| Formula | Space group | Case | Theory | Result | experiment |
|---|---|---|---|---|---|
| MgGeO3 | R3c | - | DFT-HSE06 | theoretical direct band gap 4.71 eV | MgGeO3 (Pbca): optical gap = 5.68 eV (polycrystal, 295 K, diffuse reflectance) |
| monoclinic KTc$_4$O$_8$ | C2/m | - | DFT-r2SCAN | shear modulus μ 54 GPa; E 143 GPa | - |
| monoclinic Al$_2$RhSe$_4$Br | P2$_1$/c | without spin polarization | r2SCAN+rVV10 | atomic volume 22.4 Å^3/atom | - |
| monoclinic PtTi$_2$Te$_4$ | P2$_1$/m | - | r2SCAN+rVV10 | ρ$_{calc}$ 7.60 g/cm³; energy relative to competing phases 90 meV per atom; cohesive energy (E$_{coh}$) 4.42 eV/atom; DOS at the Fermi level 0.49 per eV per atom | - |
| orthorhombic Cu$_3$VS$_3$ | Cmm2 | - | r2SCAN+rVV10 | enthalpy of formation -0.55 eV/atom | - |
| monoclinic Zn$_2$CoMnO$_4$ | Pm | start: HSE06 | DFT (HSE06) | bandgap of the HSE06 calculation used as input to G0W0 1.22 eV | - |
| trigonal Na$_4$Li$_2$ZrTi$_3$Te$_9$ | P3m1 | - | DFT-r2SCAN | incompressibility 31 GPa | - |
| tetragonal Fe$_5$SiB$_2$ | I4/mcm | - | DFT-r2SCAN | shear modulus μ 126 GPa; E 314 GPa | - |
| orthorhombic Co$_3$In$_3$P$_4$ | Cmc2$_1$ | - | r2SCAN+rVV10 | atomic volume 16.4 Å^3/atom | - |
| tetragonal ordered HgSn$_{0.5}$Ge$_{0.5}$As$_2$ | I-4 | - | r2SCAN+rVV10 | atomic volume 26.5 Å^3/atom | - |
| tetragonal LiBrF$_4$ | P4/nmm | - | r2SCAN+rVV10 | enthalpy of formation -1.67 eV/atom | - |
| trigonal Tl$_6$SeS$_2$ | P31m | - | HSE06+D3 | HSE06 bulk modulus 25 GPa; shear modulus calculated with the HSE06 hybrid functional 12 GPa; Young's modulus E from the HSE06 hybrid functional 32 GPa; average speed of sound 1.3 km/s; G$_{min}$ 6.9 GPa | - |
| trigonal K$_5$BaNb$_6$O$_{18}$ | P-3m1 | - | r2SCAN, from the Fermi surface | average unscreened plasma frequency 2.19 eV | - |
| MgMo3Co4Ge4 | P-43m | - | r2SCAN+rVV10 | magnetic moment per atom 0.00 μB per atom | - |
| monoclinic HfV$_2$Co | P2$_1$/m | - | DFT-r2SCAN | magnetic moment per atom 0.00 μB per atom | - |
| Ni2WO5 | P-1 | - | r2SCAN+U | atomic volume 10.5 Å^3/atom | - |
| PaOs3B | P63/mmc | - | DFT-r2SCAN | ρ$_{calc}$ 18.07 g/cm³; energy relative to competing phases 115 meV per atom; cohesive energy (E$_{coh}$) 7.70 eV/atom; DOS at the Fermi level 0.34 per eV per atom | - |
| orthorhombic Mg$_3$VO$_4$ | Cmmm | - | DFT-r2SCAN | enthalpy of formation -2.78 eV/atom | - |
| rhombohedral TlTe$_2$ | R-3m | - | DFT-r2SCAN | ρ$_{calc}$ 7.04 g/cm³; energy relative to competing phases 76 meV per atom; cohesive energy (E$_{coh}$) 2.33 eV/atom; DOS at the Fermi level 0.07 per eV per atom | - |
| orthorhombic CuMg$_3$SbF$_5$ | Pmn2$_1$ | - | r2SCAN+rVV10 | atomic volume 13.0 Å^3/atom | - |
| rhombohedral Co$_4$Ga | R-3m | - | DFT-r2SCAN | incompressibility 180 GPa | - |
| tetragonal VCu | P4/nmm | - | DFT-r2SCAN | enthalpy of formation 0.01 eV/atom | - |
| CdBeSe2 | Pna21 | - | r2SCAN+rVV10 | shear modulus μ 29 GPa; E 75 GPa | - |
| Rb2ZnSb2Te5 | Pnma | - | HSEsol | theoretical direct band gap 1.29 eV; ρ$_{calc}$ 5.25 g/cm³; energy relative to competing phases -14 meV per atom | - |